Computed values

With DFT-r2SCAN, we obtain for CuWMoAl intermetallic (#216) a formation energy from the elements of 0.16 eV atom⁻¹.

With DFT-PBEsol, we obtain for A15 trimolybdenum silicide a formation energy from the elements of -0.37 eV atom⁻¹. In the lab, it shows a formation enthalpy of -117 kJ/mol (298 K).

Calculations on CaSnF6 (Fm-3m) with DFT-r2SCAN yield a formation energy from the elements of -3.32 eV atom⁻¹.

With DFT (LDA), we obtain for LuZnSn intermetallic (#216) a formation energy from the elements of -0.37 eV atom⁻¹.

Calculations on zirconium platinum silicide (ZrPtSi) (#216) with vdW-DF-cx yield a formation energy from the elements of -1.03 eV atom⁻¹.

With DFT-PBEsol, we obtain for hafnium platinum silicide (HfPtSi) (#62) a formation energy from the elements of -1.18 eV atom⁻¹.

Calculations on Ti2CuAl (P4/mmm) with MACE-MPA-0 (machine-learned potential) yield a formation energy from the elements of -0.23 eV atom⁻¹.

With PET-OMat-S+D3(BJ) (machine-learned potential), we obtain for rhombohedral aluminum carbide (#166) a formation energy from the elements of -0.14 eV atom⁻¹. When it is measured, the formation enthalpy is -215.8 kJ/mol (298 K).

With DFT (LDA), we obtain for Au2PdIn intermetallic (#156) a formation energy from the elements of -0.12 eV atom⁻¹.

With DFT-r2SCAN, we obtain for B20 PtAl (P213) (remark: doubtful: it includes the strain energy of another functional's geometry) a formation energy from the elements of -1.12 eV atom⁻¹. In experiments on PtAl (P213), the formation enthalpy is -199.9 kJ/mol (quoted from the de Boer and Pretorius compilations).

Calculations on Ni3Hf2S2 (R-3m) with RPBE (remark: doubtful: it includes the strain energy of another functional's geometry) yield a formation energy from the elements of -0.41 eV atom⁻¹.

Calculations on TiCoAg2 intermetallic (#99) with PW91 (remark: doubtful: it includes the strain energy of another functional's geometry) yield a formation energy from the elements of 0.00 eV atom⁻¹.

With DFT (LDA), we obtain for AlBPSb (P3m1) a formation energy from the elements of -0.09 eV atom⁻¹.

With DFT-PBEsol, we obtain for titanium tantalum vanadium carbide (TiTa2VC4) (#123) a formation energy from the elements of -0.71 eV atom⁻¹.

With PET-OMat-S+D3(BJ) (machine-learned potential), we obtain for half-Heusler PdTiGe a formation energy from the elements of -0.61 eV atom⁻¹.

With DFT-PBEsol, we obtain for SnWO4 (tin tungstate) (#109) a formation energy from the elements of -1.77 eV atom⁻¹. In experiments on SnWO4 (phase not stated), the formation enthalpy is -1163 kJ/mol (298 K).

With DFT-PBEsol, we obtain for lutetium hafnium boride (LuHf2B6) (#166) a formation energy from the elements of -0.99 eV atom⁻¹.

Calculations on NiRhAl2 intermetallic (#123) with revPBE yield a formation energy from the elements of -0.86 eV atom⁻¹.

Calculations on Ta2Ag intermetallic (#164) with DFT (LDA) yield a formation energy from the elements of 0.36 eV atom⁻¹.

Calculations on Sr2Bi intermetallic (#139) with vdW-DF (remark: doubtful: it includes the strain energy of another functional's geometry) yield a formation energy from the elements of -0.90 eV atom⁻¹.

Calculations on C15 ZrMo2 (Fd-3m) with PET-OMat-S (machine-learned potential) yield a formation energy from the elements of -0.13 eV atom⁻¹. Measurements on ZrMo2 (Fd-3m) find a formation enthalpy of -17.4 kJ/mol, or -0.06011 eV/atom (powder, high-temperature direct synthesis calorimetry).

With DFT-r2SCAN, we obtain for NbAgCuAl intermetallic (#99) a formation energy from the elements of -0.12 eV atom⁻¹.

With DFT-PBEsol, we obtain for HfZr2NbN4 (P-6m2) a formation energy from the elements of -1.72 eV atom⁻¹.

With AM05, we obtain for half-Heusler PtHfGe (remark: doubtful: it includes the strain energy of another functional's geometry) a formation energy from the elements of -0.98 eV atom⁻¹.

Calculations on niobium ruthenium carbide (Nb2RuC) (#194) with DFT-PBEsol yield a formation energy from the elements of -0.37 eV atom⁻¹.

Calculations on magnesium zinc telluride (MgZn2Te3) (#119) with PBE+D3 yield a formation energy from the elements of -0.56 eV atom⁻¹.

Calculations on strontium tungsten selenide (SrWSe4) (#88) with DFT-PBEsol yield a formation energy from the elements of -0.69 eV atom⁻¹.

Calculations on rock-salt strontium selenide (#225) with r²SCAN+D3(BJ) yield a formation energy from the elements of -2.41 eV atom⁻¹. Measurements on it find a formation enthalpy of -385.8 kJ/mol (298 K).

With r²SCAN+rVV10, we obtain for BaAu2S2 (I4/mmm) (remark: doubtful: it includes the strain energy of another functional's geometry) a formation energy from the elements of -0.81 eV atom⁻¹.

Calculations on RbO3F (#160) with DFT (LDA) (remark: doubtful: it includes the strain energy of another functional's geometry) yield a formation energy from the elements of -0.51 eV atom⁻¹.

With r²SCAN+SOC, we obtain for NbMoRhAl intermetallic (#99) (remark: doubtful: it includes the strain energy of another functional's geometry) a formation energy from the elements of -0.39 eV atom⁻¹.

Calculations on Cu2AgSn intermetallic (#187) with DFT-PBEsol yield a formation energy from the elements of 0.18 eV atom⁻¹.